DFT results

BaSe3 (P-421m) was studied in PET-OMAD-S (machine-learned potential) (remark: without LO-TO splitting), where its maximum zone-center phonon frequency (no LO-TO splitting) equals 244 cm^-1.
Within PBE, CoAuAl₂ (Fm3̄m, No. 225) (remark: without LO-TO splitting) is found to have a maximum zone-center phonon frequency (no LO-TO splitting) of 283 cm^-1.
Within PBEsol, rock-salt calcium sulfide (2 GPa) (remark: without LO-TO splitting) is found to have a maximum zone-center phonon frequency (no LO-TO splitting) of 246 cm^-1. In experiments on CaS (Fm-3m) at ambient pressure, the highest zone-centre phonon is 229 cm⁻¹ (single crystal, infrared reflection).
LiMg (P6̄m2, No. 187) was studied in PBEsol (remark: without LO-TO splitting), where its maximum zone-center phonon frequency (no LO-TO splitting) equals 313 cm^-1.
beta-cristobalite-type germanium dioxide (I4̄2d, No. 122) was studied in PBEsol (remark: without LO-TO splitting), where its maximum zone-center phonon frequency (no LO-TO splitting) equals 895 cm^-1. As measured, GeO2 (rutile, P42/mnm) has a highest zone-centre phonon of 870 cm⁻¹ (single crystal, B2g, Raman).
NaCl-type cesium iodide was studied in LDA (remark: without LO-TO splitting), where its maximum zone-center phonon frequency (no LO-TO splitting) equals 72 cm^-1. Experimentally, CsI (Pm-3m) has a highest zone-centre phonon of 63.7 cm⁻¹ (give or take 1.7).
ZrSiC₂ (R3m, No. 160) was studied in SevenNet-l3i5 (machine-learned potential) (remark: without LO-TO splitting), where its maximum zone-center phonon frequency (no LO-TO splitting) equals 735 cm^-1.
Within PBEsol, SrAg₂Sn₂ (I4/mmm, No. 139) (remark: without LO-TO splitting) is found to have a maximum zone-center phonon frequency (no LO-TO splitting) of 174 cm^-1.
WRhCo₂ (P4/mmm, No. 123) was studied in MACE-MPA-0 (machine-learned potential) (remark: without LO-TO splitting), where its maximum zone-center phonon frequency (no LO-TO splitting) equals 254 cm^-1.
Within PBEsol, ZrCO₄ (I4₁/amd, No. 141) (remark: without LO-TO splitting) is found to have a maximum zone-center phonon frequency (no LO-TO splitting) of 980 cm^-1.
Within PBEsol, BPSe₄ (I4̄, No. 82) (remark: without LO-TO splitting) is found to have a maximum zone-center phonon frequency (no LO-TO splitting) of 604 cm^-1.
Within PET-OMAD-S (machine-learned potential), baddeleyite-type titanium dioxide (remark: without LO-TO splitting) is found to have a maximum zone-center phonon frequency (no LO-TO splitting) of 773 cm^-1. Experimentally, TiO2 (rutile, P42/mnm) has a highest zone-centre phonon of 826 cm⁻¹ (B2g, highest Raman-active mode).